Computed values

Calculations on Mn (Im-3m) with optB88-vdW (remark: not the ground state) yield an elastic constant C12 of 235.5 GPa, an elastic constant C44 of 126.5 GPa, a largest spin moment on one atom of 0.677 μB and a Poisson's ratio (Hill average) of 0.416. Experiment gives Mn (I-43m) an ordered moment of 1.7 μB (for Mn). Experiment gives Mn (α, complex cubic, I-43m) a Poisson's ratio of 0.24.
Calculations on In2Ga2PSb3 (R3m, No. 160) with DFT (r2SCAN) yield a volume of 29.8 Å³/atom.
With PBEsol0, we obtain for YScGaN3 (Imm2, No. 44) a calculated smallest direct gap of 3.339 eV.
Calculations on SrVSb2 (I4/mmm, No. 139) (fixed SrVBi2 cell) with DFT-PBEsol (remark: doubtful) yield a spin polarisation near the Fermi level of 33.65 %.
With DFT-PBEsol, we obtain for Hf7ZrC8 (C2/m) (at 10 GPa) a density of states within about 0.4 eV of the Fermi level of 0.144 states/eV per atom.
With PET-MAD-S 1.6 (machine-learned potential), we obtain for CuPt-type InAlP2 a bulk modulus of 71 GPa.
Calculations on GaSb (+1.5% equibiaxial strain in (001)) with DFT-PBEsol yield an energy relative to the unstrained cell of 2.789 meV/atom.
With RPBE, we obtain for LiGaAsCl (I212121, No. 24) (+2% equibiaxial strain in (010)) a volume of 26.2 Å³/atom.